Calculated properties

MACE-MPA-0 (machine-learned potential) gives Ag₂AuSb (space group P6̄m2) a lowest optical phonon frequency at Γ (imaginary shown as negative) of 34.31 1/cm. PBEsol gives CdO₇Zn₆ (space group Imm2) a hole effective mass (harmonic mean over directions) of 0.230 m0. PW91 predicts that ordered NbSe₁.₅Te₀.₅ (space group P3m1) (remark: doubtful) has a density of states within about 0.4 eV of the Fermi energy of 0.770 states/eV per atom. PET-OMAD-S (machine-learned potential) gives MnP-type PdGe (space group Pnma) a volume of 15.8 Å3/atom. Measurements on it find a volume of 15.75 Å³/atom (diffraction). PBE predicts that CdHgSeTe (space group P3m1) (-1.5% uniaxial strain along [0001]) has a strain-induced change in total energy of 1.232 meV/atom and a stress along the uniaxial loading direction (positive for tension) of -0.781 GPa. PBE gives CrB-type CaSi (-2% [010] uniaxial strain) a volume of 23.6 Å3/atom. Measurements on unstrained CaSi (Cmcm) find a volume of 24.22 Å³/atom (diffraction). PBEsol gives B₂InO₆Sc (space group R3̄) (-2.4% [11̄00] uniaxial strain) a computed smallest valence-to-conduction band gap at the same k-point of 4.408 eV. PBE gives Si₁₁Sn (space group Pmm2) a computed band gap E_g of 0.22 eV.